Calculated properties

1. zinc-blende CdTe: AM05 volume 35.2 Å^3/atom [experiment: volume 34.01 Å³/atom (diffraction)]